Crystal  Space group  Case  lab value  Method  Remark  Result
tetragonal PbTiO3  P4mm  +1.5% uniaxial strain along [110]  unstrained PbTiO3 (P4mm): volume = 12.68 Å³/atom (298 K, diffraction)  DFT (PBE)  -  volume 14 Å³/atom
Fe2BaP2O8  P-1  -  -  DFT (PBE)  -  volume 13 Å³/atom
GeVN2F2  Pm  -  -  r2SCAN meta-GGA  -  magnetic moment per atom 0.2 μ_B/atom
zinc-blende GaAs  F-43m  -  highest zone-centre phonon = 267.5 cm⁻¹ (zone-centre TO phonon)  DFT (PBE)  without LO-TO splitting  maximum zone-center phonon frequency (no LO-TO splitting) 252 cm⁻¹
PbGeSiO6  P2  -  -  SCAN  -  calculated lowest direct bandgap 2.112 eV
SiO2  Ibam  at 8 GPa  SiO2 (P42/mnm) at ambient pressure: optical gap = 8.75 eV (single crystal, 290 K, optical absorption threshold)  HSE06@PBE  -  calculated lowest direct bandgap 7.288 eV
Li2GeO3  Cmc2_1  biaxial ε∥ = -0.5%, (010) plane  -  PET-OMat-S+D3(BJ) (machine-learned potential)  without LO-TO splitting  maximum zone-center phonon frequency (no LO-TO splitting) 778 cm⁻¹
cubic MoC  Fm-3m  -  MoC (hexagonal): Poisson's ratio = 0.204; MoC (phase not stated): Debye temperature = 620 K  AM05  -  second-order elastic constant C44 121.7 GPa; Poisson's ratio (Voigt–Reuss–Hill average) 0.295; speed of sound (longitudinal, polycrystalline) 8.222 km s⁻¹; aggregate shear-wave velocity VS 4.437 km s⁻¹; Debye characteristic temperature from elastic data 680.6 K
Ta2HfV2C5  Immm  biaxial ε∥ = -1.6%, (010) plane  -  r2SCAN meta-GGA  -  volume 10 Å³/atom
Pb4S3Se  -  two-dimensional crystal  -  DFT-LDA  doubtful  ionisation energy 4.5 eV
Ge2N2O  Cmc2_1  biaxial ε∥ = +1.2%, (100) plane  unstrained Ge2N2O (Cmc21): volume = 13.68 Å³/atom (diffraction)  DFT (PBE)  -  volume 15 Å³/atom
PdPtSi  P3m1  -  -  DFT (PBE)  -  heat of formation -0.6 eV atom⁻¹
Th2SbPTe2  P-4m2  -  -  SevenNet-0 (machine-learned potential)  -  volume 28 Å³/atom
FeLi2Na3F8  R-3m  -  -  PBE+U  -  cell parameter a 6.211 Å; c-axis length 16.22 Å
CdPb2S2Se  P3m1  -  -  DFT (PBEsol)  -  minimum optical phonon frequency ω_min at the Γ point (imaginary modes negative) 48.70 cm⁻¹
Co2Pt3Ni3  Pmmm  -  -  DFT (PBEsol)  -  density 14.84 g/cm3; mean nearest-neighbor separation 2.541 Å; cell parameter a 3.603 Å; b 3.699 Å; c-axis length 7.382 Å; Co-site bond length averaged over the 12 nearest neighbours 2.591 Å
GaAgSi  F-43m  -  -  RPBE  -  heat of formation 0.2 eV atom⁻¹
HfAl6SrO12  C2  biaxial ε∥ = -1.5%, (001) plane  -  HSE06@PBE  -  calculated VBM–CBM gap 5.2 eV
Al2GaAs3  Imm2  -  -  DFT (PBEsol)  -  static k value 13
Mo3W  R-3m  -  -  AM05  -  DOS near EF (about ±0.2 eV) 0.567 states/eV per atom; average Fermi velocity 7.644 10⁵ m/s
Hg2AsF  P-6m2  -  -  DFT (PBE)  doubtful  average Fermi velocity 6.374 10⁵ m/s
moissanite-6H (SiC)  -  biaxial ε∥ = +1.6%, (0001) plane  unstrained SiC (6H, P63mc): hole mass = 1 m_e  mBJ  -  mh* (harmonic average over directions) 0.515 m_e
Mo4SSe7  P3m1  biaxial ε∥ = +0.8%, (0001) plane  -  optB88-vdW  -  mh* (harmonic average over directions) 0.992 m_e
Cr2O3  R-3c  -  volume = 9.64 Å³/atom (298 K, diffraction)  DFT (PBEsol)  not the ground state  volume 10 Å³/atom
NaInS  P4/mmm  -  -  SevenNet-0 (machine-learned potential)  -  volume 28 Å³/atom
Bi2Rb3  C2/c  -  -  DFT (PBE)  -  heat of formation -0.3 eV atom⁻¹
Ti2VCN2  P-3m1  -  -  DFT (PBE)  doubtful  cell parameter a 2.994 Å; c-axis length 7.325 Å; density 5.453 g/cm3; mean nearest-neighbor separation 2.109 Å
InAlSe2Te  Cm  -  -  PBE+D3(BJ)  -  d_min(Te–first shell) 2.822 Å; longest Te bond length in the first coordination shell 3.249 Å
FeRbTe2  C2/c  biaxial ε∥ = +1.5%, (100) plane  -  DFT (PBE)  -  longest Rb bond length in the first coordination shell 3.959 Å; perpendicular strain ε⊥ along the (100) normal -1.811 %
Ta5Ti3C4  P3m1  -1.5% strain applied along the [0001] axis  -  DFT (PBE)  -  volume 13 Å³/atom
beta-quartz GeO2  P6_222  -  GeO2 (tetragonal, P42/mnm): density = 6.24 g/cm³  r2SCAN meta-GGA  -  cell parameter a 5.369 Å; c-axis length 5.889 Å; density 3.546 g/cm3; mean nearest-neighbor separation 1.728 Å
GaInPAs  Pmm2  -  -  LAK  -  calculated VBM–CBM gap 1.2 eV